First-principles data

ZrSe2, sheet
functional: DFT (PBEsol)
electron affinity: 5.20 eV

KNbO3 (P4mm), -1.5% uniaxial strain along [110]
functional: DFT (PBEsol)
remark: without LO-TO splitting
highest zone-center phonon frequency: 595 cm⁻¹
lab value: unstrained KNbO3 (orthorhombic perovskite, Amm2): highest zone-centre phonon = 601 cm⁻¹ (ceramic, Raman)

InCuAgPd3 (P-6m2, No. 187), at a pressure of 2.5 GPa
functional: vdW-DF
calculated band gap: 0.00 eV

Ge3C2 (R3m, No. 160)
functional: r2SCAN+rVV10
density of states within about 0.2 eV of the Fermi level: 0.168 states/eV per atom

Nb5Ta2P7 (C2/m, No. 12)
functional: DFT (PBE)
remark: doubtful: it includes the strain energy of another functional's geometry
formation energy: -0.63 eV per atom

Ga2AlN3 (P3m1), +3% biaxial strain in the (0001) plane
functional: DFT (PBEsol)
remark: without LO-TO splitting
highest zone-center phonon frequency: 725 cm⁻¹

Ni7Gd3BC (P63/mmc, No. 194)
functional: PBE+U
formation energy: -0.33 eV per atom

MoCrN2 (R-3m, No. 166)
functional: DFT (PBE)
remark: not the ground state
density of states within about 0.2 eV of the Fermi level: 0.577 states/eV per atom
mean Fermi velocity: 3.830 10⁵ m/s
spin polarisation near the Fermi level: 39.67 %
largest spin moment on one atom: 2.315 μB

AlGaInP3 (P3m1, No. 156)
functional: DFT (PBEsol)
remark: doubtful
static dielectric constant: 12.5

Hg3Cd3SeTe5 (Cm, No. 8), uniaxial strain ∥ [100]: -1%
functional: Stillinger-Weber (force field)
energy relative to the unstrained cell: 0.503 meV/atom
uniaxial stress, positive in tension: -0.481 GPa

Al2RuBiO6 (R3, No. 146), same cell size and shape as BiRuFe2O6
functional: DFT (PBE)
net magnetic moment: 0.10 μB per atom

ordered Sn0.5Ge0.4Si0.1 (Cm, No. 8)
functional: GFN1-xTB (tight binding)
bulk modulus: 65 GPa